{"formula": "MgFe2", "sg": "P6_3/mmc", "xc": "HSE06", "calculated band gap [eV]": 0.00}
{"formula": "CdHg4ZnS6 (010)", "sg": "Cm", "case": "thickness t = 12.2 Å", "xc": "HISS", "calculated band gap [eV]": 2.04}
{"formula": "Ti5In2Sn", "sg": "I4/mmm", "xc": "HSE06", "calculated band gap [eV]": 0.00}
{"formula": "Zr3In2Al (110)", "sg": "P4/mmm", "case": "thickness t = 8.7 Å", "xc": "HSE06", "calculated band gap [eV]": 0.00}
{"formula": "Mg3Y2Au4", "case": "(10-10)-cut slab, around 8 Å in thickness, indices relative to the ordered structure's axes, outermost Au exchanged for Cu", "xc": "HSE12", "calculated band gap [eV]": 0.00}
{"formula": "SrZn", "case": "(001)-cut slab, approximately 12 Å thick, with Hg on the outermost Zn sites", "xc": "PBEsol", "calculated band gap [eV]": 0.00}
{"formula": "FrLiTe", "sg": "P4/nmm", "xc": "HSE06", "calculated band gap [eV]": 2.60}
{"formula": "MgNi5", "case": "(010)-cut slab, approximately 11 Å thick, with Pd on the outermost Ni sites", "xc": "r2SCAN", "calculated band gap [eV]": 0.00}
{"formula": "Bi2OS2", "sg": "C2/m", "xc": "DD-r²SCANH", "calculated band gap [eV]": 2.24, "measured": "Bi2OS2 (tetragonal layered, CeOBiS2 type, P4/nmm): band gap 0.99 eV (powder, diffuse reflectance)"}
{"formula": "KSO4", "sg": "P-1", "xc": "DSH", "calculated band gap [eV]": 9.85}
{"formula": "Mg4In3Ga2", "case": "(110)-cut slab, around 8 Å in thickness, indices relative to the ordered structure's axes, outermost In exchanged for Hg", "xc": "HSE06", "calculated band gap [eV]": 0.00}
{"formula": "YCo2BGe", "case": "(100)-cut slab, ≈7-Å-thick layer, indices in the ordered crystal's lattice basis", "xc": "HSE12", "calculated band gap [eV]": 0.00}
{"formula": "ZrTiTe3", "sg": "P21/m", "case": "(010) surface, 3.8 Å film", "xc": "HSE06", "calculated band gap [eV]": 0.51}
{"formula": "Fe4ZnGa", "sg": "C2/m", "xc": "PBEsol", "calculated band gap [eV]": 0.00}
{"formula": "Ir4Al", "sg": "I4/m", "case": "(101) surface, 9.7 Å film", "xc": "HSE06", "calculated band gap [eV]": 0.00}
{"formula": "Sr2Zn3 (110)", "sg": "Cmce", "case": "thickness t = 7.4 Å", "xc": "PBEsol", "calculated band gap [eV]": 0.00}